HSE06 predicts that Rb4AuI2Cl (P-1) has an average volume per atom of 46.6 Å³ per atom.
PET-MAD-S 1.6 (machine-learned potential) gives tetragonal Rb2CaMgSb2 (P-4m2, tetragonal) ([001] axis strained uniaxially by -1%) an average volume per atom of 37.0 Å³ per atom.
r2SCAN gives tetragonal Mo2Ru3 (I4/mmm, tetragonal) an average volume per atom of 14.9 Å³ per atom.
PBEsol gives hexagonal ScTiPd (P-62m, hexagonal) an average volume per atom of 18.2 Å³ per atom.
SevenNet-0 (machine-learned potential) gives tetragonal Fe6CoSi (P4/mmm, tetragonal) an average volume per atom of 11.3 Å³ per atom.
SCAN predicts that Hf2CSe MAX phase (+0.8% biaxial strain parallel to (0001)) has an average volume per atom of 15.7 Å³ per atom.
PBEsol predicts that Fe2Co3Ga (Cmmm) has an average volume per atom of 11.3 Å³ per atom.
PBEsol predicts that monoclinic MnGeO3 (manganese metagermanate) (C2/c, monoclinic) (spin-paired calculation) has an average volume per atom of 11.2 Å³ per atom. In experiments on MnGeO3 (Pbca), the volume is 12.20 Å³/atom (diffraction).
BEEF-vdW predicts that rhombohedral Y2Zr2Rh3 (R-3m, rhombohedral) has an average volume per atom of 21.6 Å³ per atom.
PBEsol predicts that orthorhombic SrCaZnP2 (Cmc2_1, orthorhombic) (-2% biaxial strain parallel to (001)) has an average volume per atom of 22.2 Å³ per atom.
PBEsol predicts that orthorhombic ordered Sb0.5P0.5As2Al2 (Imm2, orthorhombic) has an average volume per atom of 24.2 Å³ per atom.
r2SCAN predicts that monoclinic K2TiBr4I2 (C2/m, monoclinic) has an average volume per atom of 34.9 Å³ per atom.
PBEsol predicts that Mg2GaN (R-3m) has an average volume per atom of 15.4 Å³ per atom.
r2SCAN+D4 predicts that C6H16ClIN2Zn (C2/c) has an average volume per atom of 10.7 Å³ per atom. Measurements on it find a volume of 10.90 Å³/atom (100 K, diffraction).
PBEsol predicts that monoclinic AuInGeSe2S2 (C2, monoclinic) ([100] axis strained uniaxially by +1.6%) has an average volume per atom of 23.9 Å³ per atom.
PBEsol predicts that WMoRuCu (Pmm2) (at 5 GPa) has an average volume per atom of 13.7 Å³ per atom.